Simulation summary

Crystal; Functional; Mean atomic volume [Å3/atom]; expt.
C40 vanadium disilicide; rSCAN; 12.6; volume 12.82 Å³/atom (diffraction)